Calculated properties

## In3SnI5 [P-3m1]
r2SCAN+rVV10 results
mean atomic volume: 41 Å³/atom

## LaPdGe [P4/nmm]
DFT-r2SCAN results
mean atomic volume: 23 Å³/atom

## ScMg3 [Amm2]
DFT-r2SCAN results
mean atomic volume: 23 Å³/atom

## ZrTa3C4 [Pm-3m]
DFT-r2SCAN results
mean atomic volume: 12 Å³/atom

## Ca4Mg4Fe3H22 [P-43m]
DFT-r2SCAN results
mean atomic volume: 9 Å³/atom

## double perovskite Cs2NaYCl6
DFT-r2SCAN results
mean atomic volume: 31 Å³/atom
experiment: volume 30.97 Å³/atom (diffraction)

## Y3Ni2Rh2I [P-6m2]
r2SCAN+rVV10 results
mean atomic volume: 22 Å³/atom

## ε-Fe2N-type W2C
DFT-r2SCAN results
mean atomic volume: 12 Å³/atom

## Sr2CuO2Br [R-3m]
DFT-r2SCAN results
mean atomic volume: 22 Å³/atom
experiment: volume 22.21 Å³/atom (diffraction)

## CuTi2TaS6 [R-3]
r2SCAN+rVV10 results
mean atomic volume: 17 Å³/atom

## Ac2BiAs [P4/mmm]
DFT-r2SCAN results
mean atomic volume: 37 Å³/atom

## GdAl3(BO3)4 [C2]
DFT-r2SCAN results
mean atomic volume: 9 Å³/atom
experiment: volume 9.08 Å³/atom (diffraction)